Computed values

alumotantite (AlTaO4), (010)-oriented surface, t_film = 16.9 Å; GGA-PBE (remark: doubtful: it includes the strain energy of another functional's geometry); surface energy: 1.21 J/m²
NiAgIn [P3m1, #156]; r2SCAN meta-GGA; volume: 16.0 Å3/atom
C54 TiGe2 [Fddd]; PET-OMat-S (machine-learned potential); volume: 16.2 Å3/atom [experiment: volume = 15.97 Å³/atom (diffraction)]
FeCoNi [I4mm]; SevenNet-0 (machine-learned potential) (remark: doubtful: it relaxed to a cell whose proportions differ from the given one's by over 8%); bulk modulus B: 57 GPa [experiment: FeCoNi (alloy, Fm-3m): bulk modulus = 177 GPa (from single-crystal sound velocities)]